MACE-MPA-0 (machine-learned potential) predicts that Pt2Al3 (space group P-3m1) (under 5 GPa pressure) has a V/N of 15.7 Å³/atom.
Experiment gives RbBr (Fm-3m) a volume of 40.65 Å³/atom (diffraction). PBEsol predicts that rock-salt rubidium bromide (space group Fm-3m) has a V/N of 40.1 Å³/atom.